Simulation summary

* strontium zinc silicide (SrZnSi) in No. 194, (11$\bar{2}$0) surface, 6.4-Å-thick slab: HSE (remark: doubtful) calculated band gap 0.20 eV
* Rh2O3(II)-type diiron trioxide (100) surface, 13.8-Å-thick slab: r²SCAN calculated band gap 0.00 eV [observed: bulk Fe2O3 (hematite (corundum type), R-3c): band gap = 2.0 eV (literature experiment)]